DFT results

* Ta$_2$N (P$\bar{3}$1m, no. 162), +1.2% uniaxial strain along [0001]: DFT-PBE DOS near E$_F$ (about ±0.2 eV) 0.360 states/eV per atom, uniaxial stress (tension positive) 3.734 GPa
* ordered Hf$_{0.75}$Zr$_{0.25}$O$_2$ (Cmmm, no. 65), at 15 GPa: optB88-vdW (remark: doubtful) directionally averaged hole effective mass (harmonic mean) 0.728 m0
* PtSn4 (Ccce), +1.5% biaxial strain in the (001) plane: AM05 V/N 23.8 Å^3/atom [experiment: unstrained PtSn4 (Ccce): volume = 23.39 Å³/atom (diffraction)]
* Ta$_3$HfC$_4$ (C2/m, no. 12), -1% biaxial strain in the (100) plane: DFT-PBE DOS near E$_F$ (about ±0.2 eV) 0.278 states/eV per atom
* AgH$_4$GaO$_4$ (P2/m, no. 10): PBE+D3(BJ) directionally averaged hole effective mass (harmonic mean) 2.529 m0
* willemite-II Si$_3$N$_4$: DFT-PBE (remark: doubtful: it includes the strain energy of another functional's geometry) formation enthalpy -0.89 eV atom⁻¹ [experiment: Si3N4 (phase not stated): formation enthalpy = -787.8 kJ/mol, or -1.166 eV/atom (298.15 K)]
* TaAl (R-3m): DFT-PBE density ρ 9.950 g/cm³, avg. NN distance r$_{NN}$ 2.890 Å, a-axis lattice constant 2.922 Å, c lattice constant 14.08 Å, average Ta-site bond length (12 nearest neighbors) 2.906 Å
* ordered ScIn$_{0.5}$Al$_{0.5}$O$_3$ (R3, no. 146): hybrid DFT (HSE06) theoretical VBM–CBM gap 5.45 eV
* Ga$_3$Ag$_3$Ca$_2$ (Pm, no. 6), +3% biaxial strain in the (010) plane: DFT-PBE maximum distance from Ca to its first-shell neighbors 3.983 Å, lattice strain perpendicular to the (010) planes -2.240 %
* cubic perovskite SrCoO3 (Pm-3m), -2.4% biaxial strain in the (001) plane: DFT-PBE DOS near E$_F$ (about ±0.2 eV) 0.659 states/eV per atom, spin polarisation near the Fermi level -74.00 %, maximum site-projected spin moment 1.808 μB, energy difference ΔE with respect to the unstrained lattice 6.679 meV/atom, ⟨σ$_∥$⟩ (tension positive) -4.639 GPa [experiment: unstrained SrCoO3 (cubic perovskite, Pm-3m): ordered moment = 2.1 μB (polycrystal, for Co, electrochemical synthesis)]
* InAuTeSe (R3m, no. 160), on the lattice of AuBiTeSe: DFT (r2SCAN) DOS near E$_F$ (about ±0.2 eV) 0.531 states/eV per atom, mean Fermi velocity ⟨v$_F$⟩ 5.103 10⁵ m/s
* HgBaO$_2$ (R$\bar{3}$m, no. 166): DFT-PBEsol polycrystalline shear modulus in the Voigt-Reuss-Hill approximation 12.09 GPa, E$_{VRH}$ 33.68 GPa, C11 64.36 GPa, C12 31.46 GPa, C13 45.01 GPa
* PbZnS2 (R-3m): DFT-PBEsol a-axis lattice constant 3.823 Å, c lattice constant 19.29 Å, density ρ 6.869 g/cm³, avg. NN distance r$_{NN}$ 2.654 Å
* GeSc$_4$Te$_7$ (P$\bar{3}$m1, no. 164): MACE-MPA-0 (machine-learned potential) (remark: doubtful: it includes the strain energy of another functional's geometry) formation enthalpy -0.97 eV atom⁻¹
* ordered PbCdS$_{1.5}$Se$_{0.5}$ (P3m1, no. 156): DFT-PBEsol (remark: doubtful) directionally averaged hole effective mass (harmonic mean) 1.000 m0
* L12 MnPt$_3$, no spin: DFT-PBEsol V/N 13.9 Å^3/atom [experiment: MnPt3 (Pm-3m): volume = 14.83 Å³/atom (diffraction)]
* In$_2$Mg$_2$O$_5$ (P6$_3$/mmc, no. 194): rSCAN m$_e$* 0.27 m0
* Ti$_2$SrPbO$_6$ (P4mm, no. 99): DFT-PBEsol V/N 12.0 Å^3/atom
* VMoNb$_2$O$_8$ (Pm, no. 6), -2% uniaxial strain along [100]: MACE-MPA-0 (machine-learned potential) (remark: doubtful: it relaxed to a cell whose proportions differ from the given one's by over 8%) energy difference ΔE with respect to the unstrained lattice 1.330 meV/atom, uniaxial stress (tension positive) -1.727 GPa
* Mo$_3$ZrSe$_3$Te$_5$ (Pm, no. 6), +1.5% biaxial strain in the (001) plane: PBE+D3(BJ) DOS near E$_F$ (about ±0.4 eV) 0.475 states/eV per atom, energy difference ΔE with respect to the unstrained lattice 2.966 meV/atom, ⟨σ$_∥$⟩ (tension positive) 1.502 GPa
* ordered Zr$_{0.25}$Hf$_{0.5}$Ti$_{0.25}$Si (Pmm2, no. 25): DFT-PBEsol theoretical VBM–CBM gap 0.00 eV
* MnCaSe$_3$ (I4/m, no. 87), +1.5% biaxial strain in the (110) plane, other dimensions held: DFT-PBE (remark: not the ground state; doubtful: the cell may not be fully relaxed) ⟨σ$_∥$⟩ (tension positive) 1.862 GPa
* Mn6Co2CN (P4/mmm): DFT-PBE net magnetic moment μ 1.86 μB/atom
* Nb$_3$CrS$_6$ (P6$_3$22, no. 182), spins ferromagnetic: DFT (LDA) net magnetic moment μ 0.00 μB/atom [experiment: Nb3CrS6 (P6322): net moment = 0.29 μB/atom (give or take 0.1, with its helix polarised by a field, at a low temperature, by magnetometry, on a single crystal)]
* Ba2Zr2Se3Te3 (Amm2): DFT-PBEsol a-axis lattice constant 6.394 Å, unit-cell edge length b 7.189 Å, c lattice constant 13.04 Å, density ρ 5.965 g/cm³, avg. NN distance r$_{NN}$ 2.909 Å
* PdHfSe$_4$ (P2/m, no. 10): rev-vdW-DF2 DOS near E$_F$ (about ±0.2 eV) 0.273 states/eV per atom
* BiAuSe$_2$ (P3m1, no. 156): PET-OMat-S (machine-learned potential) V/N 31.9 Å^3/atom
* TiO$_2$ (P6$_2$22, no. 180), -4.5% biaxial strain in the (11-20) plane, other dimensions held: DFT-PBEsol avg. NN distance r$_{NN}$ 1.775 Å, shortest O–X distance (X in the first shell) 1.773 Å, maximum distance from O to its first-shell neighbors 1.780 Å
* PbGe$_2$C (P3m1, no. 156), at 1 GPa: DFT (LDA) V/N 18.3 Å^3/atom
* Sc4InN5 (C2/m): PET-MAD-S 1.6 (machine-learned potential) (remark: without LO-TO splitting) highest optical phonon frequency at Γ 599 1/cm
* Cu2NCl (C2): PET-OMAD-S (machine-learned potential) compression modulus 90 GPa
* Nb$_2$O$_5$ (Pmmn, no. 59): HSEsol theoretical VBM–CBM gap 3.68 eV [experiment: Nb2O5 (phase not stated): band gap = 3.4 eV (n-type)]